1. hexagonal BiIn (P6̄m2), uniaxial strain ∥ [0001]: +2%: PET-OMAD-S (machine-learned potential) (remark: doubtful: it relaxed to a cell whose proportions differ from the given one's by over 8%) average volume per atom 28.5 Å^3/atom [expt.: unstrained BiIn (P4/nmm): volume = 29.88 Å³/atom (diffraction)]
2. cotunnite HfO₂, -3% equibiaxial strain in (001): DFT-PBEsol average volume per atom 9.3 Å^3/atom [expt.: unstrained HfO2 (P21/c): volume = 11.53 Å³/atom (diffraction)]